Simulation summary

Al₃Sc₅N₈ (P2/m), Pm-ordered, unlike-pair fraction 54%
functional: PBE+D2
remark: doubtful: it includes the strain energy of another functional's geometry
energy relative to the Pm order with 33% unlike pairs: 53.54 meV/atom

Pd₂TeSe₃ (P2₁), +1% [001] uniaxial strain
functional: PBEsol
lattice constant a: 6.235 Å
lattice constant b: 6.227 Å
lattice constant c: 6.328 Å
density: 7.805 g/cm³
mean distance to the nearest neighbour: 2.562 Å
shortest distance from Se to its first shell of neighbours: 2.538 Å

C49 TiSi₂ (Cmcm), -2% [010] uniaxial strain
functional: PBEsol
density of states within about 0.2 eV of the Fermi level: 0.273 states/eV per atom

Si-III
functional: PBE
volume: 18.5 Å³ per atom
experiment: volume 18.26 Å³/atom (diffraction)

AuKO₂ (Cmcm), +1% [001] uniaxial strain
functional: PBE+D3
remark: doubtful: the k-points may have missed a band edge, or a crossing of bands
mean electron mass: 1.22 electron masses

ScSbSeTe2, sheet, +1% biaxial strain in its plane
functional: LDA
remark: doubtful
ionization potential: 5.19 eV

GeSSe (P2₁/m)
functional: PBE+D3(BJ)
remark: without LO-TO splitting
top optical phonon: 346 cm⁻¹

Al₄AsSb₃ (R3m)
functional: PBE
mean electron mass: 0.09 electron masses

α-Ti
functional: r²SCAN
density of states within about 0.2 eV of the Fermi level: 0.898 states/eV per atom
mean Fermi velocity: 3.027 10⁵ m/s

MnPtAgPb (P-43m)
functional: PBEsol
volume: 18.0 Å³ per atom

SnMgLi₂Ge₂ (R3m), +0.8% (0001) biaxial strain
functional: PET-MAD-S 1.6 (machine-learned potential)
volume: 21.3 Å³ per atom

Ca₆N₂PAs (P4/mmm)
functional: GLLB-SC
mean electron mass: 0.35 electron masses